DFT results

[HSE] CuPO2 (space group I-42d) (remark: doubtful: it relaxed to a cell whose proportions differ from the given one's by over 8%): calculated band gap = 0.00 eV
[HSE03] L10 FeNi (space group P4/mmm), (110)-plane biaxial strain: +1.5%: volume = 12.1 Å³ per atom [experiment: unstrained FeNi (P4/mmm): volume 11.49 Å³/atom (diffraction)]
[PET-OMat-S (machine-learned potential)] Pd3La2Ge (space group R-3m): shear modulus (Hill average) = 14.93 GPa, Young's modulus (Hill average) = 42.52 GPa, elastic constant C11 = 126.0 GPa, elastic constant C12 = 75.96 GPa, elastic constant C13 = 73.13 GPa, elastic constant C33 = 136.8 GPa
[r²SCAN] CsSeO4 (space group P-1): formation energy = -1.04 eV per atom
[r²SCAN] HgMgNa2F6 (space group R3), -0.5% uniaxial strain parallel to [1-100]: calculated smallest direct gap = 3.692 eV
[r²SCAN] In3Al2PSb4 (space group R3m): formation energy = -0.26 eV per atom
[HSE] ordered Mg0.4Zn0.6S (space group R3m): calculated band gap = 3.58 eV
[HSE] Y3CdN (space group Pm-3m): density of states within about 0.2 eV of the Fermi level = 0.342 states/eV per atom, shear modulus (Hill average) = 67.98 GPa, Young's modulus (Hill average) = 161.9 GPa, elastic constant C11 = 169.4 GPa, elastic constant C12 = 46.23 GPa, elastic constant C44 = 72.61 GPa